{"compound": "3R-indium monoselenide", "method": "CHGNet 0.3.0+D3(BJ) (machine-learned potential)", "volume [Å³ per atom]": 29.1}
{"compound": "Zr2VFe3", "space_group": "R-3m", "method": "PBEsol+DMFT", "largest lasting moment of a d shell in the paramagnet [μB]": 0.783, "largest instantaneous moment of a d shell [μB]": 1.985, "mass enhancement of the quasiparticles": 1.877}
{"compound": "Nb2PtAl3", "space_group": "No. 65", "system": "(001)-plane biaxial strain: -1%", "method": "PBEsol", "volume [Å³ per atom]": 15.5}
{"compound": "SrNb2S6", "space_group": "C2/m", "method": "r2SCAN", "hole mass (harmonic mean over directions) [m_e]": 0.720}
{"compound": "ordered Mg0.5Hg0.5Te", "space_group": "No. 115", "system": "(001)-plane biaxial strain: +0.5%", "method": "HSE06", "calculated smallest direct gap [eV]": 1.357, "energy relative to the unstrained cell [meV/atom]": 0.221, "mean in-plane stress, positive in tension [GPa]": 0.204}
{"compound": "ordered Ba0.5Sr0.5ZrO3", "space_group": "No. 121", "method": "AM05", "remark": "doubtful", "hole mass (harmonic mean over directions) [m_e]": 2.712}
{"compound": "TiSiC2", "space_group": "No. 156", "method": "WC", "calculated smallest direct gap [eV]": 1.038}
{"compound": "AgBiOSe", "space_group": "P4/nmm", "system": "-3% biaxial strain in the (110) plane", "expt.": "unstrained AgBiOSe (P4/nmm): band gap = 0.96 eV (powder, optical characterization)", "method": "HSE06", "calculated band gap [eV]": 1.00}
{"compound": "Al5P2Sb3", "space_group": "I-4m2", "method": "PET-OMat-S+D3(BJ) (machine-learned potential)", "bulk modulus [GPa]": 65}
{"compound": "SrRu2GeP", "space_group": "No. 107", "method": "GAM", "density of states within about 0.4 eV of the Fermi level [states/eV per atom]": 0.472}
{"compound": "Y2S2Te", "space_group": "No. 71", "method": "MACE-MPA-0 (machine-learned potential)", "energy of formation [eV per atom]": -1.88}
{"compound": "ordered CaSe0.8Te0.2", "space_group": "No. 87", "system": "(001)-plane biaxial strain: -1%", "method": "r2SCAN", "lowest optical phonon at the zone centre (negative if imaginary) [cm⁻¹]": 78.46, "mean electronic relative permittivity": 5.300, "long-wavelength refractive index (mean over directions)": 2.302, "birefringence (extraordinary less ordinary index)": -0.007}